Calculated properties

1. SnMoSe4 (P-6m2), I substituting for Se (next to 3 Mo), 1 in 16: PBE+D3(BJ) lattice constant a 3.520 Å, c-axis length 12.68 Å, average nearest-neighbor distance at the 3-coordinate dopant site 2.777 Å, ΔV_atom/V_atom 2.196 %
2. orthorhombic Sr₂Cu₃O₅ (Immm): DFT (PBEsol) lattice constant a 3.410 Å, cell parameter along the b axis 3.914 Å, c-axis length 18.35 Å, crystallographic density D_x 6.045 g/cc, avg. NN distance r_NN 2.071 Å, mean separation ⟨d⟩ between strontium and its 8 closest neighbors 2.621 Å
3. orthorhombic Sn₂S₃Se (Imm2), selenium-site bromine, site fraction 1/4: DFT (r2SCAN) lattice constant a 7.409 Å, cell parameter along the b axis 7.558 Å, c-axis length 10.58 Å, average nearest-neighbor distance at the 3-coordinate dopant site 2.901 Å, ΔV_atom/V_atom 0.474 %
4. TiSiO4 (C2/m): DFT (r2SCAN) lattice constant a 9.571 Å, cell parameter along the b axis 3.701 Å, c-axis length 7.278 Å, crystallographic density D_x 3.879 g/cc, avg. NN distance r_NN 1.806 Å, β (conventional cell) 111.6 degrees
5. hexagonal Hg₂STe (P6₃mc): DFT (r2SCAN) lattice constant a 4.425 Å, c-axis length 14.53 Å
6. tetragonal IrO₂ (P4₂/mnm), iridium-site chromium, site fraction 1/8: DFT (r2SCAN) lattice constant a 4.484 Å, c-axis length 3.135 Å, average nearest-neighbor distance at the 6-coordinate dopant site 1.951 Å, ΔV_atom/V_atom -0.985 %
7. RbKCl2 (P4/mmm): DFT (LDA) lattice constant a 4.405 Å, c-axis length 6.229 Å, crystallographic density D_x 2.685 g/cc, avg. NN distance r_NN 3.115 Å, smallest interatomic separation 3.115 Å [lab value: K0.5Rb0.5Cl (alloy, rock salt, Fm-3m): density 2.434 g/cm³ (300 K, X-ray density)]
8. SrCu2Sb2 (P4/nmm): DFT (r2SCAN) lattice constant a 4.563 Å, c-axis length 10.79 Å [lab value: a = 4.516, c = 10.901 Å (CaBe2Ge2-type tetragonal, 300 K, powder XRD)]
9. rhombohedral GaInN₂ (R-3m): DFT (PBE) lattice constant a 3.177 Å, c-axis length 15.64 Å, crystallographic density D_x 7.744 g/cc, avg. NN distance r_NN 2.217 Å, smallest interatomic separation 2.181 Å
10. Ga3P2As (Cmc21), Zn substituting for Ga (site 2 of 3), 16.7% Zn: DFT (PBEsol) lattice constant a 3.856 Å, cell parameter along the b axis 20.11 Å, c-axis length 6.414 Å, average nearest-neighbor distance at the 4-coordinate dopant site 2.373 Å, ΔV_atom/V_atom -0.761 %
11. Rb2PtI6 (Fm-3m), Cl substituting for I, 1 in 24: DFT (PBEsol) lattice constant a 11.12 Å, mean distance between the dopant and the closest atom 2.373 Å, ΔV_atom/V_atom -0.847 %
12. orthorhombic SnGeTe₂ (Pmn2₁): rVV10 lattice constant a 4.401 Å, cell parameter along the b axis 12.25 Å, c-axis length 4.742 Å